DFT results

crystal; space group; case; method; remark; result; measured
monoclinic Hf3Ti3C2N4; Cm, monoclinic; neutral vacant C site (next to 2 Hf and 4 Ti), 36-atom cell; r2SCAN; -; density of states within about 0.4 eV of the Fermi level 0.321 states/eV per atom; -
rhombohedral Hf3SSe5; R3, rhombohedral; 2D sheet, 1 layer; LDA; -; electron affinity 5.25 eV; -
NiB; Cmcm; (100) surface, 7.2 Å film; PBEsol; -; "mean distance to the nearest neighbour 1.889 Å; distance between the film's outermost nuclei 6.006 Å; shortest distance between two atoms 1.587 Å"; -
corundum-type indium(III) oxide (0001) surface; -; 4.9 Å film; r2SCAN; -; ionization energy 5.69 eV; In2O3 (Ia-3): ionisation energy 8.15 eV
rhombohedral CdHgSTe (11-20) surface; R3m, rhombohedral; 4.5 Å film; HSE06+D3(BJ)-ATM; -; ionization energy 6.02 eV; -
rhombohedral Hf5CN4; R-3m, rhombohedral; neutral vacant Hf site (site 1 of 3), 30-atom cell; r2SCAN; doubtful; density of states within about 0.4 eV of the Fermi level 0.209 states/eV per atom; -
Sr3MgSe4; Pm-3m; -; PBEsol; -; birefringence (extraordinary less ordinary index) 0.000; -
orthorhombic Ti2HfCN2 (010) surface; Imm2, orthorhombic; 4.3 Å film; PET-OMat-S (machine-learned potential); -; surface energy 1.40 J/m2; -
ZnAl2P2I2; Fmm2; -; PET-MAD-S 1.6+D3(BJ) (machine-learned potential); -; bulk modulus 24 GPa; -
GaSe; -; neutral Ga vacancy (site 1 of 3) in a sheet, 36-atom cell, Ga-rich; PET-OMat-S (machine-learned potential); -; defect formation energy 1.70 eV; -
Bi5SbSe4Te5; P3m1; I substituting for Se (site 3 of 4), 8.33% I; PBE+D3(BJ); -; "calculated widest gap near the Fermi level 0.293 eV; calculated gap between filled and empty levels 0.000 eV"; -
4H-cadmium iodide; P63mc, hexagonal; I-site S (site 1 of 2), 1 in 16; r2SCAN+D4; -; largest spin moment on one atom 0.394 μB; -
cubic MgZnAl4O8 (magnesium zinc aluminum oxide); F-43m, cubic; -; HSE06+D3(BJ); -; calculated band gap 6.30 eV; -
CuAl2-type Zr2Fe; -; Fe-site Mn, 25% Mn; r2SCAN; -; "lattice constant a 6.230 Å; lattice constant c 5.758 Å; mean distance from the doped site to its 10 nearest neighbours 2.738 Å; change in volume per atom 0.307 %"; -
monoclinic ordered SnS1.25Se0.75; Pm, monoclinic; -; PBEsol+D3(BJ); -; "calculated widest gap near the Fermi level 0.507 eV; calculated gap between filled and empty levels 0.507 eV"; SnS1.25Se0.75 (alloy, P-3m1): optical gap 1.71 eV (300 K, piezoreflectance)
trigonal ScAlB2N4; P3m1, trigonal; -; PBE; -; mean electron mass 1.17 m_e; -
trigonal Ga3Al3PSb5; P3m1, trigonal; neutral vacant Al site (site 1 of 3), 36-atom cell; r2SCAN; doubtful: the moment doesn't fit the electron count, so bands are partly filled on this k-mesh; "calculated widest gap near the Fermi level 0.757 eV; calculated gap between filled and empty levels 0.000 eV"; -
TaN; -; (11-20) film, about 9 Å thick, with V for the outermost Ta; PBE; -; net moment 0.27 μB/atom; -
rhombohedral ordered GaAs0.8Sb0.2; R3m, rhombohedral; -; PBEsol; -; lowest optical phonon at the zone centre (negative if imaginary) 36.85 cm⁻¹; -
rhombohedral bismuth; R-3m, rhombohedral; substitutional Pb dopant, 12.5% Pb; RPBE+SOC; -; density of states within about 0.4 eV of the Fermi level 0.460 states/eV per atom; -
rhombohedral Ag-Al compound AgAl4 (10-11) surface; R-3m, rhombohedral; 10.0 Å film; EAM (force field); -; surface energy 1.06 J/m2; -
beta-silicon nitride (0001) surface; -; 4.4 Å film; r2SCAN; -; ionization energy 6.03 eV; -
Cd3Hg2S4Se; Cm; neutral Cu interstitial, 30-atom cell, from the pure elements; LDA; doubtful: it includes the strain energy of another functional's geometry; defect formation energy 0.76 eV; -
rhombohedral BaGe3 (barium germanide); R-3m, rhombohedral; -; LDA; doubtful: it includes the strain energy of another functional's geometry; energy of formation -0.33 eV/atom; -
monoclinic ordered Si1.5Ge1.5N4; Pm, monoclinic; neutral vacant Si site (site 2 of 3), 28-atom cell, from the pure elements; PBEsol+D3(BJ); doubtful: it includes the strain energy of another functional's geometry; defect formation energy 11.92 eV; -
WMoGe2Si2; Cm; neutral W-on-Mo antisite, 36-atom cell, from the pure elements; r2SCAN; doubtful: it includes the strain energy of another functional's geometry; defect formation energy 0.57 eV; -
rock-salt strontium oxide; Fm-3m, cubic; -; HSE06; -; calculated smallest direct gap 4.914 eV; smallest direct gap 5.79 eV (NaCl type, single crystal, 2 K, direct gap at X point)
RbO; Immm; (100) surface, 4.2 Å film; TPSS; -; calculated band gap 1.04 eV; -
cubic Ti-Fe-Co compound Ti4FeCo3; Im-3m, cubic; -; PET-OMat-S (machine-learned potential); -; "transverse speed of sound in a polycrystal 3.120 km/s; elastic Debye temperature 440.8 K"; -
HfGe2SiO8; Cmmm; N substituting for O (next to 2 Ge and 1 Hf), 12.5% N; LAK; -; "net spin moment of the cell 1 μB; largest spin moment on one atom 0.600 μB"; -
SnSi2S6; C2; -; MACE-MPA-0 (machine-learned potential); -; elastic Debye temperature 259.6 K; -
orthorhombic Ga3As2Sb (100) surface; Imm2, orthorhombic; 6.2 Å film; PBEsol; -; ionization energy 4.88 eV; -